Computed values

## CsErCdTe3 (Cmcm), ε_[001] = +0.75%, uniaxial
DFT (PBEsol) results
volume per atom: 36.1 Å^3/atom
observed: unstrained CsErCdTe3 (Cmcm): volume 36.59 Å³/atom (293 K, diffraction)

## Ni2AgPb (P4/mmm)
DFT (PBEsol) results
volume per atom: 14.9 Å^3/atom